First-principles data

(11-20) rhombohedral Na4CdAs2 surface (No. 166), 5.1 Å film by HSE06 => calculated direct gap Eg,dir 1.417 eV
Cs2GeBr6 (Fm-3m) by vdW-DF3-opt1 => calculated direct gap Eg,dir 0.976 eV
monoclinic CoI3 (No. 12), 2D form, 1 layer by HSE06 => calculated direct gap Eg,dir 1.900 eV, directionally averaged hole effective mass (harmonic mean) 0.400 m0
Y4N2STe2 (C2/m), (010) surface, 7.9 Å film by HSEsol+SOC => calculated direct gap Eg,dir 2.168 eV
Mg3SSe2 (Immm) by HSE06 => calculated direct gap Eg,dir 2.898 eV
SrO (P63/mmc), (10-11) surface, 6.0 Å film by N12-SX => calculated direct gap Eg,dir 3.060 eV [lab value: bulk SrO (phase not stated): smallest direct gap 5.79 eV (2 K, at X)]
rhombohedral MgCd4Se2Te3 (No. 160) by HSE06 => calculated direct gap Eg,dir 1.191 eV
monoclinic SnPt2O6 (No. 12), 2D form, 2 layers by HSE06+D3 => calculated direct gap Eg,dir 3.679 eV
orthorhombic YBO2Se (No. 36) by TASK => calculated direct gap Eg,dir 4.153 eV
tetragonal LuAgTe2 (No. 113) by optPBE-vdW => calculated direct gap Eg,dir 0.870 eV
(11-20) rhombohedral K4CdBi2 surface (No. 166), 9.1 Å film by HSE06 => calculated direct gap Eg,dir 0.549 eV
(10-10) rhombohedral CsIBr2 surface (No. 166), 14.8 Å film by HSE06 => calculated direct gap Eg,dir 2.979 eV
(100) monoclinic AgGaTe2 surface (No. 14), 7.6 Å film by HISS+SOC => calculated direct gap Eg,dir 2.569 eV [lab value: bulk AgGaTe2 (I-42d): band gap 1.32 eV]
Sr2GeAsSb (P-1), (100) surface, 13.5 Å film by HISS+SOC => calculated direct gap Eg,dir 1.231 eV
(010) orthorhombic SrYAgSTe2 surface (No. 63), 21.4 Å film by HISS => calculated direct gap Eg,dir 1.997 eV
(100) tetragonal Ge3Si2C surface (No. 119), 7.4 Å film, hydrogen-capped by LDA => calculated direct gap Eg,dir 0.363 eV
GaP (R-3m) by HSE06 => calculated direct gap Eg,dir 1.980 eV [lab value: GaP (zincblende, F-43m): smallest direct gap 2.8 eV (Γ15v to Γ1c)]
monoclinic Sn2WMo2S10 (No. 8), 2D form, 2 layers by rVV10 => calculated direct gap Eg,dir 0.513 eV
monoclinic Ba2SiO4 (No. 11) by HSE12s => calculated direct gap Eg,dir 6.273 eV
MgNbRuAl (F-43m), (110) surface, 4.4 Å film by TASK (remark: doubtful: the gap is so narrow that the bands may be crossed or inverted) => calculated direct gap Eg,dir 0.223 eV
monoclinic InGa5Te4S2 (No. 8), 2D form, 2 layers by HISS => calculated direct gap Eg,dir 2.278 eV, directionally averaged hole effective mass (harmonic mean) 1.706 m0
(10-10) trigonal Ba3Se2Po surface (No. 164), 12.3 Å film by HSE06 => calculated direct gap Eg,dir 1.947 eV
(010) orthorhombic InBiO4 surface (No. 65), 10.6 Å film by LDA (remark: doubtful: the gap is so narrow that the bands may be crossed or inverted) => calculated direct gap Eg,dir 0.017 eV
Ca3W2N6 (I4/mmm), (101) surface, 3.8 Å film by r²SCAN+SOC => calculated direct gap Eg,dir 2.414 eV
MgMoN2 (P63/mmc), (11-20) surface, 7.2 Å film by MS1 => calculated direct gap Eg,dir 0.266 eV
orthorhombic TlCuHfS3 (No. 63) by HSE06 => calculated direct gap Eg,dir 1.801 eV
NaSbS2, (001)-oriented film, about 11 Å thick, with Li for the outermost Na by HSE06 => calculated direct gap Eg,dir 0.982 eV
(11-20) rhombohedral NaYSSe surface (No. 160), 8.0 Å film by HISS => calculated direct gap Eg,dir 3.576 eV
RbBrF2 (R-3m) by r²SCAN+D3(BJ) => calculated direct gap Eg,dir 3.531 eV
(001) monoclinic YAl3O6 surface (No. 15), 10.2 Å film by HSE06 => calculated direct gap Eg,dir 5.302 eV
(001) monoclinic SrN surface (No. 12), 6.6 Å film by HSE06 (remark: doubtful) => calculated direct gap Eg,dir 0.407 eV
orthorhombic Y2Te3 (No. 70) by vdW-DF3-opt2 => calculated direct gap Eg,dir 0.585 eV